DFT results

Crystal, Space group, Case, lab value, Method, Remark, Highest Γ-point phonon frequency [cm-1]
AgInC4N4, "P-43m, no. 215", under 3 GPa pressure, -, DFT-LDA, without LO-TO splitting, 2301
Cd2MgCaSe4, P2/m, -, -, r2SCAN meta-GGA, without LO-TO splitting, 237
BaYAgS2Se, "Cmcm, no. 63", -, -, HSE06 hybrid DFT, without LO-TO splitting, 275
ZrSnO4, "I-4m2, no. 119", "(001) in-plane biaxial strain of +2.4%, no out-of-plane cell relaxation", -, PET-OMat-S (machine-learned potential), without LO-TO splitting, 603
SrGaN, "P4/nmm, no. 129", -3% [100] uniaxial strain, -, MACE-MPA-0 (machine-learned potential), without LO-TO splitting, 610
MgLaNi2Bi2, "P-3m1, no. 164", -, -, SevenNet-0 (machine-learned potential), doubtful: it relaxed to a cell whose proportions differ from the given one's by over 8%; without LO-TO splitting, 262
GaB2As3, "P3m1, no. 156", -, -, r2SCAN meta-GGA, without LO-TO splitting, 668
InAl2P2As, "P3m1, no. 156", -, -, DFT (PBEsol), without LO-TO splitting, 429
Pt2SeS, "Fmmm, no. 69", -, -, DFT (PBEsol), without LO-TO splitting, 400
CaMgGe, "P4/nmm, no. 129", -, -, r2SCAN meta-GGA, without LO-TO splitting, 294
epsilon1-Cu3Ge, -, -0.75% (001) biaxial strain, -, DFT (PBEsol), without LO-TO splitting, 251
CuAl, "P6/mmm, no. 191", -, -, DFT (PBEsol), without LO-TO splitting, 358
Zr2CuGe, "P4/mmm, no. 123", lattice parameters set to Ti2CuGe values, -, HSE06 hybrid DFT, without LO-TO splitting, 330
Sc3TiIr4, P4/mmm, -, -, DFT (PBEsol), without LO-TO splitting, 341
SrCaNCl, R-3m, -, -, PET-OMAD-S+D3(BJ) (machine-learned potential), without LO-TO splitting, 507
chalcopyrite CdSiAs2, I-42d, +4.5% shear strain between [110] and [001], -, DFT (PBEsol), without LO-TO splitting, 384
Co4N, "Pm-3m, no. 221", +1.5% (111) biaxial strain, -, DFT (PBEsol), without LO-TO splitting, 636
Y2AlInCl8, P-1, -, -, rVV10, without LO-TO splitting, 260
Y6MoO12, "R-3, no. 148", sheared by +3% between the [11-20] and [1-100] axes, -, DFT (PBEsol), without LO-TO splitting, 749
ZnAlAsS, "R3m, no. 160", -, -, PET-OMAD-S (machine-learned potential), without LO-TO splitting, 406
Hf3TiP4, "P3m1, no. 156", under 5 GPa pressure, -, MACE-MPA-0 (machine-learned potential), without LO-TO splitting, 369
alpha′-Ga2S3, "Cc, no. 9", under 4 GPa pressure, "Ga2S3 (Cc) at ambient pressure: highest zone-centre phonon = 411 cm⁻¹ (powder, infrared spectroscopy)", r2SCAN meta-GGA, without LO-TO splitting, 418
TaPt5, "Cmmm, no. 65", -, -, DFT (PBEsol), without LO-TO splitting, 182
Li3NbO4, "I4/mmm, no. 139", +1.5% (110) biaxial strain, -, r2SCAN meta-GGA, without LO-TO splitting, 693
Sc3AsS2Se4, "Cm, no. 8", -, -, rVV10, without LO-TO splitting, 305
ReMoS3Te, "P3m1, no. 156", under 1.5 GPa pressure, -, r2SCAN+D3(BJ), without LO-TO splitting, 464
AgHg2BSe2S2, "Pmn21, no. 31", -, -, DFT (PBEsol), without LO-TO splitting, 657
RePt8, "I4/mmm, no. 139", -, -, DFT (PBEsol), without LO-TO splitting, 178
TiBiS2, P-6m2, -, -, DFT-LDA, without LO-TO splitting, 428
BSi2P, "I-42d, no. 122", under 4 GPa pressure, -, PBEsol+D3, without LO-TO splitting, 810
BI3, "P63/m, no. 176", under 4 GPa pressure, -, r2SCAN+D3(BJ), without LO-TO splitting, 707
Sc3AgGa2, "P4/mmm, no. 123", -, -, r2SCAN meta-GGA, without LO-TO splitting, 228